Q: What does HSE06 hybrid DFT give for Al5Re (Amm2)?
A: The volume is 14.8 Å³ per atom.

Task: estimate the r2SCAN+D3(BJ) result for K2NaInF6 (Fm-3m).
Answer: volume 15.2 Å³ per atom

Q: What does PET-OMat-S+D3(BJ) (machine-learned potential) give for iodine monofluoride (Cmcm) (remark: doubtful: it relaxed to a cell whose proportions differ from the given one's by over 8%)?
A: The volume is 28.1 Å³ per atom.

Q: What does DFT-LDA give for SnPbSe2 (P4/mmm) (-0.8% (001) biaxial strain)?
A: The volume is 26.1 Å³ per atom.

Q: What does CAM-B3LYP give for wurtzite boron phosphide (-0.8% uniaxial strain parallel to [11-20])?
A: The volume is 11.5 Å³ per atom.
When unstrained BP (F-43m) is measured, the volume is 11.77 Å³/atom (diffraction).

Task: estimate the Stillinger-Weber (force field) result for Cd4SSe3 (Pmn21) (at 3 GPa).
Answer: volume 25.6 Å³ per atom

Q: What does PET-OMat-S (machine-learned potential) give for B3 calcium telluride?
A: The volume is 45.0 Å³ per atom.
Experimentally, CaTe (Fm-3m) has a volume of 31.93 Å³/atom (diffraction).

Q: What does GGA-PBEsol give for InRb2CsBr3Cl (Pm) (+1.6% (001) biaxial strain)?
A: The volume is 39.6 Å³ per atom.

Task: estimate the r2SCAN meta-GGA result for magnesium metasilicate (C2/m) (+1.6% (001) biaxial strain).
Answer: volume 10.2 Å³ per atom
Measurements on unstrained MgSiO3 (Pbca) find a volume of 10.43 Å³/atom (diffraction).

Task: estimate the GGA-PBEsol result for TiCu2Sn (I4/mmm).
Answer: volume 15.0 Å³ per atom

Q: What does PET-MAD-S 1.6+D3(BJ) (machine-learned potential) give for AlZn2RbS4 (I-42m)?
A: The volume is 22.1 Å³ per atom.

Q: What does MACE-MPA-0+D3(BJ) (machine-learned potential) give for AlScPAs (R3m)?
A: The volume is 24.0 Å³ per atom.

Task: estimate the r2SCAN meta-GGA result for Ba2SrZr3O9 (P63/mmc).
Answer: volume 15.2 Å³ per atom

Task: estimate the optB88-vdW result for AuBa (P63/mmc).
Answer: volume 39.4 Å³ per atom
In experiments on AuBa (Pnma), the volume is 32.83 Å³/atom (diffraction).

Q: What does r2SCAN meta-GGA give for germanium disulfide (Pnnm)?
A: The volume is 22.2 Å³ per atom.
In experiments on GeS2 (I-42d), the volume is 22.88 Å³/atom (diffraction).

Q: What does DFT-LDA give for hydrogen (I4/mmm) (2 GPa)?
A: The volume is 6.2 Å³ per atom.

Task: estimate the GGA-PBEsol result for TaFeF6 (Fm-3m) (-2% uniaxial strain parallel to [001]).
Answer: volume 16.0 Å³ per atom

Task: estimate the PET-OMat-S (machine-learned potential) result for SnPd2Ag (P4mm).
Answer: volume 17.9 Å³ per atom

Task: estimate the r2SCAN meta-GGA result for CrV3Zr4Ge4 (C2/m) (10 GPa).
Answer: volume 15.8 Å³ per atom

Task: estimate the GGA-PBEsol result for NiRh4 (Immm).
Answer: volume 13.0 Å³ per atom

Q: What does r2SCAN meta-GGA give for In2YCsI6 (R3)?
A: The volume is 49.7 Å³ per atom.

Task: estimate the GGA-PBEsol result for CuAuSrGe2 (I-4m2).
Answer: volume 19.5 Å³ per atom

Task: estimate the r2SCAN meta-GGA result for TiMo2Si3 (Amm2).
Answer: volume 14.2 Å³ per atom

Q: What does SG4 give for Ga3InSb2As2 (Pm)?
A: The volume is 26.7 Å³ per atom.